Computed values

ordered Sc0.5In0.5N (P4/mmm) by PBEsol -> Voigt–Reuss–Hill shear modulus 119.9 GPa, E_Hill 297.0 GPa, elastic stiffness constant C11 374.4 GPa, elastic stiffness constant C12 78.92 GPa, elastic stiffness constant C13 123.0 GPa
α-SnSe (Pnma), +2.4% shear strain between [001] and [100] by rVV10 -> calculated minimum direct band gap 0.826 eV; vs lab value: unstrained SnSe (Pnma): smallest direct gap 1.3 eV
ordered GeS0.5Se0.5 (P4/mmm) by LDA -> volume 20 Å³ per atom
BaSrHf2O6 (P4/mmm), +1% uniaxial strain along [010] by PBE -> average electron effective mass 0.48 m₀
rhombohedral KNbO3 (R3m) by AM05 -> calculated energy gap 2.4 eV
ReSbBr (P-6m2) by PBE+rVV10L -> density of electronic states g(E) within roughly 0.2 eV on either side of the Fermi level 0.977 states/eV per atom, spin polarisation in the vicinity of the Fermi level 20.37 %, maximum spin magnetic moment on a single atom 1.024 μB
CaF2-type CoSi2, +0.75% biaxial strain in the (001) plane by PBE -> volume 13 Å³ per atom; vs lab value: unstrained CoSi2 (Fm-3m): volume 12.87 Å³/atom (diffraction)
ordered Sn0.5Si0.5O2 (Cmmm) by AM05 -> volume 10 Å³ per atom
Ti3Ag (Pm-3n) by r2SCAN -> volume 17 Å³ per atom; vs lab value: Ti3Ag (P4/mmm): volume 17.31 Å³/atom (diffraction)
rock-salt ScSe (Fm-3m) by PBEsol -> ΔEf -1.7 eV atom⁻¹
CrSi2 (P6422) by PBE (remark: without LO-TO splitting) -> top zone-centre optical mode 466 cm⁻¹; vs lab value: highest zone-centre phonon 456 cm⁻¹ (the highest Raman-active mode, at 295 K, by Raman spectroscopy, on a single crystal)
inverse perovskite Ba3PbO by WC -> volume 32 Å³ per atom; vs lab value: volume 32.54 Å³/atom (diffraction)
MoNi2Sn (Fm-3m), +1.5% biaxial strain in the (001) plane, other dimensions held by PBE -> calculated energy gap 0.0 eV
AgFeVF6 (P42nm) by r2SCAN -> magnetization M 0.7 μB/atom
Sr3ZrMoO7 (I4mm) by WC -> magnetization M 0.1 μB/atom
BiScSe2Te (R3m) by PBE+D3(BJ) -> calculated energy gap 1.2 eV
Ta4MoC5 (R-3m) by SevenNet-l3i5 (machine-learned potential) -> ΔEf -0.5 eV atom⁻¹
Cd3SeTe2 (P3m1) by r2SCAN -> hole effective mass (harmonic mean over directions) 0.261 m₀
Bi2Sb2Se3Te3 (Cm) by PET-MAD-S 1.6+D3(BJ) (machine-learned potential) -> B0 33 GPa
AlB2-type TaB2 by PBEsol -> density of electronic states g(E) within roughly 0.2 eV on either side of the Fermi level 0.325 states/eV per atom, avg. Fermi velocity vF 8.909 10⁵ m/s
ordered W0.5Mo0.5Si2 (C2/m), +1% uniaxial strain along [100] by PBEsol -> volume 13 Å³ per atom
NbSi6C7 (R3m), +2% biaxial strain in the (0001) plane by r2SCAN -> relative change in the (0001) interplanar spacing -0.566 %
MoFePtNi (P4mm) by LAK (remark: doubtful: it includes the strain energy of another functional's geometry) -> ΔEf -0.1 eV atom⁻¹
In3P2As (Pmm2) by PET-OMat-S+D3(BJ) (machine-learned potential) -> volume 27 Å³ per atom
ordered Hf0.25Zr0.75Se2 (I-42m) by PBEsol -> volume 23 Å³ per atom
MgCu2-type SrAl2 (Fd-3m) by r2SCAN (remark: without LO-TO splitting) -> top zone-centre optical mode 289 cm⁻¹
Zr3V2Ge3 (P63/mcm) by PBE -> cell length a 7.804 Å, c-axis length 5.265 Å
Ga2SeS (P-6m2), -1% biaxial strain in the (0001) plane by PET-OMat-S+D3(BJ) (machine-learned potential) -> elastic strain energy 1.915 meV atom⁻¹, mean in-plane stress (negative in compression) -1.355 GPa
Cs2Na2Sb2O5 (Cm), +1% biaxial strain in the (010) plane by MACE-MPA-0 (machine-learned potential) -> volume 26 Å³ per atom
4H-SiC (P63mc), -2.4% biaxial strain in the (0001) plane, other dimensions held by PBEsol -> static dielectric constant 10; vs lab value: unstrained SiC (4H, P63mc): static permittivity 10 (300 K)
PtRuGeSi (Pmc21) by PBEsol (remark: doubtful) -> density of electronic states g(E) within roughly 0.2 eV on either side of the Fermi level 0.119 states/eV per atom
CuSe (P63/mmc), started as NiAs type by rev-vdW-DF2 -> density of electronic states g(E) within roughly 0.2 eV on either side of the Fermi level 0.569 states/eV per atom, avg. Fermi velocity vF 6.218 10⁵ m/s